Simulation summary

We ran GGA-PBEsol on a two-dimensional structure of GeSnSe4 (in the ZrSnSe4 lattice) and found that its mean nearest-neighbour distance is 2.623 Å, its vertical distance between the top and bottom atoms is 3.068 Å and its mean distance d_avg of the 6 nearest atoms from the Ge site is 2.606 Å.
We ran MACE-MPA-0 (machine-learned potential) on Sc2ZnSnO6 in P-6m2, no. 187 and found that its average volume per atom is 12.5 Å³ per atom.
When CsMnP in P4/nmm, no. 129 (AFM, alternating (001) planes) is calculated with LDA, the net magnetic moment μ is 0.00 μB/atom.
We ran GFN1-xTB (tight binding) on 15R-SiC in R3m, no. 160 (remark: doubtful: it relaxed to a cell whose proportions differ from the given one's by over 8%) and found that its near-Fermi-level density of states (DOS, window half-width ≈ 0.2 eV) is 0.199 states/eV per atom.
We ran GGA-PBE on RuNiGa2 in P4/mmm (at 6 GPa) and found that its lattice parameter along the a axis is 3.006 Å, its lattice parameter c is 5.679 Å, its mass density is 9.681 g/cm3, its mean nearest-neighbour distance is 2.549 Å and its mean distance d_avg of the 8 nearest atoms from the Ni site is 2.542 Å.
When CaSrSn2O6 in P4/mmm is calculated with mBJ, the computed band gap is 3.07 eV.
When AuMn in Pm-3m is calculated with r²SCAN (remark: not the ground state), the average volume per atom is 16.5 Å³ per atom.
When galena (PbS) in Fm-3m (-0.75% uniaxial strain along [001]) is calculated with GGA-PBE, the minimum optical phonon frequency ω_min at the Γ point (imaginary modes negative) is 56.60 cm⁻¹.
When NaLiBi2O6 in R3, no. 146 (in the NaLiNb2O6 lattice) is calculated with MACE-MPA-0 (machine-learned potential), the minimum optical phonon frequency ω_min at the Γ point (imaginary modes negative) is 140.4 cm⁻¹.
When Mn2SSe in R-3m, no. 166 (biaxially strained by +3.6% in the (11-20) plane, cell otherwise fixed) is calculated with MACE-MPA-0 (machine-learned potential) (remark: not the ground state), the E_strain is 18.87 meV/atom and the direction-averaged in-plane stress σip (positive for tension) is 4.310 GPa.
When PbSnO3 in P4mm is calculated with GW (G0W0@PBE), the computed band gap is 2.28 eV. In the lab, PbSnO3 (Fd-3m) shows a band gap of 2.8 eV (powder, UV-vis diffuse reflectance).
When MnPtPd2Ni4 in Pmmm, no. 47 is calculated with GGA-PBE, the average volume per atom is 13.0 Å³ per atom.